Formula, Symmetry, System, Theory, Result, measured
wurtzite beryllium monoxide, -, +3% uniaxial strain along [11-20], DFT (PBEsol), lattice constant a 2.700 Å; lattice constant c 4.359 Å; density 2.963 g/cm³; mean distance to the nearest neighbour 1.647 Å; shortest distance from O to its first shell of neighbours 1.647 Å; longest distance from O to its first shell of neighbours 1.666 Å, "unstrained BeO (alpha, P63mc): density = 3.03 g/cm³ (300 K); unstrained BeO (wurtzite, P63mc): a = 2.698, c = 4.379 Å"
SnC, P63mc, +3% uniaxial strain along [1-100], DFT (PBEsol), lattice constant a 3.625 Å; lattice constant c 11.56 Å; density 6.726 g/cm³; mean distance to the nearest neighbour 2.182 Å; shortest distance from Sn to its first shell of neighbours 2.180 Å; longest distance from Sn to its first shell of neighbours 2.205 Å, -
beta-gallium monosulfide, -, +0.8% biaxial strain in the (0001) plane, PBE+D3(BJ), lattice constant a 3.617 Å; lattice constant c 15.31 Å; density 3.896 g/cm³; mean distance to the nearest neighbour 2.349 Å; shortest distance from S to its first shell of neighbours 2.349 Å; longest distance from S to its first shell of neighbours 2.349 Å, "unstrained GaS (hexagonal (lamellar), P63/mmc): density = 3.86 g/cm³; unstrained GaS (hexagonal, P63/mmc): a = 3.587, c = 15.492 Å"
GeGa2S4, "R-3m, rhombohedral", -, rev-vdW-DF2, lattice constant a 3.620 Å; lattice constant c 35.52 Å; density 4.205 g/cm³; mean distance to the nearest neighbour 2.479 Å; shortest distance from S to its first shell of neighbours 2.371 Å; longest distance from S to its first shell of neighbours 2.697 Å, -
ordered W0.5Mo0.5PI, "Pmc2_1, orthorhombic", -, r²SCAN+D3(BJ), lattice constant a 3.434 Å; lattice constant b 12.69 Å; lattice constant c 6.181 Å; density 7.340 g/cm³; mean distance to the nearest neighbour 2.523 Å; shortest distance from W to its first shell of neighbours 2.419 Å, -
ditantalum pentoxide, "Pmmn, orthorhombic", -1.5% uniaxial strain along [010], DFT (PBE), lattice constant a 3.897 Å; lattice constant b 12.93 Å; lattice constant c 3.917 Å; density 7.434 g/cm³; mean distance to the nearest neighbour 1.913 Å; shortest distance from Ta to its first shell of neighbours 1.867 Å, unstrained Ta2O5 (phase not stated): density = 8.2 g/cm³ (given as specific gravity)
Sr2RuSnO6, "I4/m, tetragonal", -, DFT-LDA, lattice constant a 5.530 Å; lattice constant c 8.055 Å; density 6.619 g/cm³; mean distance to the nearest neighbour 2.090 Å, -
CoNiGeSi, "Pmm2, orthorhombic", +2.4% uniaxial strain along [001], DFT (PBEsol), lattice constant a 2.940 Å; lattice constant b 3.331 Å; lattice constant c 4.868 Å; density 7.605 g/cm³; mean distance to the nearest neighbour 2.372 Å; shortest distance from Co to its first shell of neighbours 2.377 Å, -
B20 iron monosilicide, -, -3% uniaxial strain along [111], DFT (PBEsol), lattice constant a 4.383 Å; density 6.625 g/cm³; mean distance to the nearest neighbour 2.252 Å; shortest distance from Fe to its first shell of neighbours 2.213 Å; longest distance from Fe to its first shell of neighbours 2.728 Å; mean transverse strain 0.711 %, "unstrained FeSi (P213): a = 4.487 Å (single crystal, powder X-ray diffraction), density = 6.1 g/cm³"
beta-tridymite SiO2, P63/mmc, at 6 GPa, r2SCAN meta-GGA, lattice constant a 5.174 Å; lattice constant c 8.440 Å; density 2.039 g/cm³; mean distance to the nearest neighbour 1.584 Å; shortest distance from O to its first shell of neighbours 1.584 Å; longest distance from O to its first shell of neighbours 1.584 Å, "SiO2 (high tridymite, P63/mmc) at ambient pressure: density = 2.2 g/cm³ (given as specific gravity); SiO2 (high-tridymite, hexagonal, P63/mmc) at ambient pressure: a = 5.03, c = 8.22 Å"
NbCl2Br2, Cm, at 3 GPa, PBE+D3(BJ), lattice constant a 11.44 Å; lattice constant b 6.842 Å; lattice constant c 8.143 Å; density 4.561 g/cm³; mean distance to the nearest neighbour 2.425 Å; shortest distance from Br to its first shell of neighbours 2.451 Å, -
SSeI4, "Cmmm, orthorhombic", at 0.5 GPa, rev-vdW-DF2, lattice constant a 10.80 Å; lattice constant b 10.91 Å; lattice constant c 3.808 Å; density 4.580 g/cm³; mean distance to the nearest neighbour 2.769 Å; shortest distance from I to its first shell of neighbours 2.725 Å, -
HfTa2C3, P-3m1, -1.5% uniaxial strain along [1-100], DFT (PBEsol), lattice constant a 3.144 Å; lattice constant c 7.811 Å; density 14.19 g/cm³; mean distance to the nearest neighbour 2.222 Å; shortest distance from Hf to its first shell of neighbours 2.267 Å; longest distance from Hf to its first shell of neighbours 2.280 Å, -
InGa2Al3As2P4, "P1, triclinic", -, DFT (PBEsol), lattice constant a 6.831 Å; lattice constant b 6.851 Å; lattice constant c 6.853 Å; density 3.858 g/cm³; mean distance to the nearest neighbour 2.390 Å, -
Sr2TiNbO6, "P4/mmm, tetragonal", +1.6% biaxial strain in the (110) plane, DFT (PBEsol), lattice constant a 5.614 Å; lattice constant c 4.031 Å; density 5.386 g/cm³; mean distance to the nearest neighbour 2.149 Å; shortest distance from Sr to its first shell of neighbours 2.807 Å; longest distance from Sr to its first shell of neighbours 2.846 Å, -
ordered In0.8Ga0.2P0.4Sb0.6, "R3m, rhombohedral", +0.8% uniaxial strain along [0001], DFT (PBE), lattice constant a 4.434 Å; lattice constant c 54.89 Å; density 5.097 g/cm³; mean distance to the nearest neighbour 2.659 Å; shortest distance from Ga to its first shell of neighbours 2.396 Å; longest distance from Ga to its first shell of neighbours 2.396 Å, -